DFT results

Q: What does LAK give for the (100) surface of LaSbOSe2 (space group P4/nmm) (8.1 Å film)?
A: The calculated minimum direct band gap is 1.145 eV.
In the lab, bulk LaSbOSe2 (P4/nmm) shows a band gap of 1.0 eV (powder, diffuse reflectance).

Q: What does PET-MAD-S 1.6 (machine-learned potential) give for monoclinic TiW₂SnS₈ (space group C2/m)?
A: The modulus of rigidity (Hill average) is 30.17 GPa, the Hill-averaged Young's modulus is 74.08 GPa, the maximum zone-centre vibrational frequency of the computational cell is 392.5 cm⁻¹, the Poisson's ratio from the Hill-averaged bulk and shear moduli is 0.228, the isotropic aggregate V_P is 4.008 km/s and the speed of sound (shear waves, polycrystal) is 2.380 km/s.

Task: estimate the MACE-MPA-0+D3(BJ) (machine-learned potential) result for the neutral point defect Ge_{Si} (site 2 of 2) in orthorhombic GeSi₃O₈ (space group Immm) (48-atom simulation cell, with respect to the elemental phases).
Answer: ΔE_f 3.2 eV

Q: What does r2SCAN meta-GGA give for the neutral point defect Seᵢ in triclinic BiSbSeTe₂ (space group P1) (30-atom simulation cell, with respect to the elemental phases) (remark: doubtful: it includes the strain energy of another functional's geometry)?
A: The ΔE_f is 1.7 eV.

Task: estimate the PET-MAD-S 1.6 (machine-learned potential) result for monoclinic GeSi₄C (space group Cm).
Answer: bulk modulus B 109 GPa

Q: What does PW91 give for the (001) surface plane of β-iron monoboride (space group Pnma) (slab thickness = 9.9 Å) (remark: doubtful: it includes the strain energy of another functional's geometry)?
A: The surface energy is 2.8 J/m².

Q: What does DFT (PBEsol) give for the neutral point defect V_{Sn} in triclinic SnGeSi₄ (space group P-1) (36-atom simulation cell, with respect to the elemental phases)?
A: The ΔE_f is 3.3 eV.

Task: estimate the SevenNet-l3i5+D3(BJ) (machine-learned potential) result for wurtzite indium(III) antimonide.
Answer: volume 35 Å^3/atom
Experimentally, InSb (F-43m) has a volume of 33.85 Å³/atom (diffraction).

Q: What does LAK give for the point defect Mg_{Mn} in Heusler Ni₂MnSn (space group Fm-3m) (25% Mg substitution)?
A: The density of states within about 0.4 eV of the Fermi energy is 0.527 states/eV per atom, the spin polarisation near the Fermi level is -34.26 %, the total magnetic moment per cell is 13.59 Bohr magnetons and the highest spin moment of any atom is 3.866 Bohr magnetons.

Task: estimate the DFT (PBEsol) result for the point defect N_{O} in B4 zinc(II) oxide (1-in-18 replacement).
Answer: calculated largest E_g near the Fermi energy 0.549 eV and calculated occupied-unoccupied gap 0.000 eV
Experimentally, undoped ZnO (P63mc) has a band gap of 3.2 eV (300 K).

Task: estimate the r2SCAN meta-GGA result for Zn substituting for Ga (next to 2 As and 2 P) in Ga4P3As (space group Amm2) (1 in 16).
Answer: lattice parameter along the a axis 3.862 Å, length of lattice vector b 7.796 Å, c 11.05 Å, average bond length at the dopant site (4 nearest neighbors) 2.384 Å and relative change in mean atomic volume -0.233 %

Task: estimate the PBE+D3 result for monoclinic BiInSb₂Te₆ (space group Cm) (remark: doubtful).
Answer: density of states within about 0.2 eV of the Fermi energy 0.062 states/eV per atom

Task: estimate the SevenNet-l3i5+D3(BJ) (machine-learned potential) result for rhombohedral Co₄SiGe₃ (space group R3).
Answer: modulus of rigidity (Hill average) 68.55 GPa, Hill-averaged Young's modulus 184.3 GPa, maximum zone-centre vibrational frequency of the computational cell 379.5 cm⁻¹, ΔE_mix vs. P213 CoSi and P213 CoGe 8.686 meV/atom, Poisson's ratio from the Hill-averaged bulk and shear moduli 0.344 and isotropic aggregate V_P 5.801 km/s

Q: What does DFT (PBE) give for the (11-20) surface plane of rhombohedral CdZnTe₂ (space group R3m) (slab thickness = 6.8 Å)?
A: The avg. NN distance r_NN is 2.689 Å, the extent of the slab's atomic coordinates along the surface normal is 5.059 Å and the closest atom–atom distance is 2.623 Å.

Task: estimate the DFT (PBE) result for the (001) surface of theta-Al2O3 (space group C2/m) (22.0 Å film).
Answer: avg. NN distance r_NN 1.789 Å, extent of the slab's atomic coordinates along the surface normal 20.93 Å and closest atom–atom distance 1.716 Å

Q: What does DFT (PBEsol) give for the neutral point defect V_{Se} in tetragonal NaCuSe (space group P4/nmm) (24-atom simulation cell, with respect to the elemental phases)?
A: The ΔE_f is 2.6 eV.